Calculations on CuV₅C₂ [Immm] with PET-MAD-S 1.6 (machine-learned potential) yield a lowest Γ-point phonon frequency excluding acoustic modes (imaginary reported as negative) of 122.8 cm^-1. With DFT-PBEsol, we obtain for Ga₂S₃ [Cm] (under uniaxial strain of +1.6% in the [001] direction) a calculated smallest valence-to-conduction band gap at the same k-point of 1.265 eV. When unstrained Ga2S3 (Cc) is measured, the band gap is 3.2 eV. Calculations on BiScMg₂O₆ [R3] with MACE-MPA-0 (machine-learned potential) yield a lowest Γ-point phonon frequency excluding acoustic modes (imaginary reported as negative) of 173.7 cm^-1. Calculations on chalcopyrite GaAgS₂ [I4̄2d] with DFT-HSE06 yield an E_f of -0.63 eV atom⁻¹. In the lab, it shows a formation enthalpy of -302.8 kJ/mol, or -0.7846 eV/atom (298 K, EMF). Calculations on RuTa₂Ge₂ [P4/mbm] with DFT-PBEsol (remark: without LO-TO splitting) yield a highest optical phonon frequency at Γ of 334 cm^-1. With DFT-PBEsol, we obtain for orthorhombic-I HfO₂ (under uniaxial strain of -1% in the [100] direction) a calculated smallest valence-to-conduction band gap at the same k-point of 4.416 eV. As measured, unstrained HfO2 (monoclinic, P21/c) has a smallest direct gap of 5.61 eV (powder, 300 K, diffuse reflectance). Calculations on BaIrRhO6 [P312] with DFT-PBEsol yield a volume per atom of 14.7 Å^3/atom. With OFR2, we obtain for Sn₂Zn₂Sr₃ [Immm] (remark: doubtful: it includes the strain energy of another functional's geometry) an E_f of -0.57 eV atom⁻¹. With MACE-MPA-0+D3(BJ) (machine-learned potential), we obtain for Ga₂In₄Te₃Se₃ [P3m1] (pressure: 4 GPa) a volume per atom of 27.4 Å^3/atom. With vdW-DF3-opt1, we obtain for Ni₈Mo [I4/mmm] a DOS within ~0.2 eV of E_F of 1.231 states/eV per atom. Calculations on cubic Laves phase Pt₂Pu with DFT (LDA) (remark: without LO-TO splitting) yield a highest optical phonon frequency at Γ of 244 cm^-1. With CHGNet 0.3.0 (machine-learned potential), we obtain for MoLaSbO₆ [P312] (remark: without LO-TO splitting) a highest optical phonon frequency at Γ of 577 cm^-1.